With PET-OMAD-S (machine-learned potential), we obtain for InScS<sub>2</sub>Te (Imm2) a cell volume per atom of 30.7 Å3/atom.
As measured, unstrained CaH2O2 (P-3m1) has a volume of 10.96 Å³/atom (diffraction). With PBE+D3(BJ), we obtain for portlandite CaH<sub>2</sub>O<sub>2</sub> ((0001) plane strained biaxially by +4.5%) a cell volume per atom of 11.3 Å3/atom.
Experimentally, ClF3 (P21/c) has a volume of 16.09 Å³/atom (diffraction). Calculations on ClF<sub>3</sub> (Cmc2<sub>1</sub>) with rev-vdW-DF2 (remark: doubtful) yield a cell volume per atom of 15.2 Å3/atom.
With PBEsol, we obtain for Mo<sub>2</sub>Co intermetallic (Fm-3m) (pressure: 8 GPa) a cell volume per atom of 14.7 Å3/atom.
With PET-MAD-S 1.6+D3(BJ) (machine-learned potential), we obtain for Hg4SSeTe2 (Amm2) a cell volume per atom of 31.0 Å3/atom.
Calculations on PtPd3Ge2Si2 (Pm) (at 4 GPa) with PBEsol yield a cell volume per atom of 14.9 Å3/atom.
Calculations on Au3Ag2 (P-3m1) with PBEsol yield a cell volume per atom of 19.1 Å3/atom.
Calculations on TiCo<sub>2</sub>Al intermetallic (P4/mmm) ((110) plane strained biaxially by +1%) with PBE yield a cell volume per atom of 12.5 Å3/atom.
With PET-OMat-S (machine-learned potential), we obtain for IrRh intermetallic (P4/mmm) a cell volume per atom of 14.3 Å3/atom.
With PET-MAD-S 1.6 (machine-learned potential), we obtain for Al<sub>4</sub>SbPAs<sub>2</sub> (Pm) (uniaxial strain ε = +1.5% along [001]) a cell volume per atom of 24.0 Å3/atom.
With PBE, we obtain for Ag2PtF6 (P-3m1) a cell volume per atom of 14.0 Å3/atom.
Calculations on TaVS<sub>5</sub> (tantalum vanadium sulfide) (I4mm) (pressure: 4 GPa) with PBEsol yield a cell volume per atom of 28.8 Å3/atom.
When Si (Fd-3m) is measured, the volume is 20.02 Å³/atom (300 K, diffraction). With Tersoff (force field), we obtain for R8 Si (R-3) a cell volume per atom of 18.2 Å3/atom.
Calculations on SrInVO<sub>4</sub> (strontium indium vanadium oxide) (I4mm) with PBEsol yield a cell volume per atom of 12.9 Å3/atom.
With PBE, we obtain for W<sub>2</sub>MoSi<sub>6</sub> (tungsten molybdenum silicide) (C222) ((100) plane strained biaxially by +0.8%) a cell volume per atom of 13.8 Å3/atom.
Calculations on NbLi<sub>3</sub>S<sub>2</sub>Te<sub>2</sub> (Cmm2) with PBEsol yield a cell volume per atom of 25.8 Å3/atom.
Calculations on SnGeN2 (Ima2) (+0.5% biaxial strain in the (001) plane) with SevenNet-l3i5 (machine-learned potential) yield a cell volume per atom of 14.7 Å3/atom.
With PBEsol, we obtain for TiNbO<sub>4</sub> (titanium niobium oxide) (I-4m2) a cell volume per atom of 12.1 Å3/atom.
With GFN1-xTB (tight binding), we obtain for GeSi3 (P2/m) (+2.4% biaxial strain in the (001) plane) a cell volume per atom of 23.3 Å3/atom.
With PBE+D4, we obtain for MgZn<sub>2</sub>O<sub>3</sub> (magnesium zinc oxide) (P-3m1) (pressure: 9 GPa) a cell volume per atom of 9.3 Å3/atom.
With GFN1-xTB (tight binding), we obtain for SiGe (P-6m2) (+0.8% biaxial strain in the (10-10) plane) a cell volume per atom of 23.3 Å3/atom.
Experiment gives GdBi2O4I (P4/mmm) at ambient pressure a volume of 18.45 Å³/atom (diffraction). Calculations on GdBi2O4I (P4/mmm) (at 2 GPa) with PBEsol yield a cell volume per atom of 17.7 Å3/atom.
Calculations on Cu5Co3 (P-6m2) with SevenNet-0 (machine-learned potential) yield a cell volume per atom of 12.7 Å3/atom.
Calculations on NbP (niobium phosphide) (Fm-3m) with PBEsol yield a cell volume per atom of 16.0 Å3/atom.
With MACE-MPA-0 (machine-learned potential), we obtain for Sc5InN6 (Cmmm) (-1% biaxial strain in the (001) plane) a cell volume per atom of 11.5 Å3/atom.
Experiment gives CaCl2 (Pnnm) a volume of 28.09 Å³/atom (diffraction). Calculations on hydrophilite (CaCl<sub>2</sub>) with PBEsol+D3(BJ) yield a cell volume per atom of 26.0 Å3/atom.
With PBE, we obtain for In<sub>2</sub>SbAs (Pmm2) a cell volume per atom of 33.0 Å3/atom.
Calculations on Hf2WTiO8 (C2/m) with PBE yield a cell volume per atom of 12.0 Å3/atom.
Calculations on AlScGa<sub>4</sub>In<sub>2</sub>Se<sub>12</sub> (P1) with PBEsol yield a cell volume per atom of 23.5 Å3/atom.
With TPSS, we obtain for PbCaTi<sub>2</sub>O<sub>6</sub> (lead calcium titanium oxide) (I-42m) a cell volume per atom of 11.8 Å3/atom.
In the lab, unstrained ZrCl4 (P2/c) shows a volume of 27.82 Å³/atom (diffraction). With PET-MAD-S 1.6+D3(BJ) (machine-learned potential), we obtain for ZrCl<sub>4</sub> (zirconium chloride) (P2/c) ((010) plane strained biaxially by +1.2%) a cell volume per atom of 27.8 Å3/atom.
Calculations on Ag<sub>4</sub>AlVO<sub>6</sub> (silver aluminum vanadium oxide) (F222) (uniaxial strain ε = +2% along [010]) with PET-OMat-S (machine-learned potential) yield a cell volume per atom of 12.7 Å3/atom.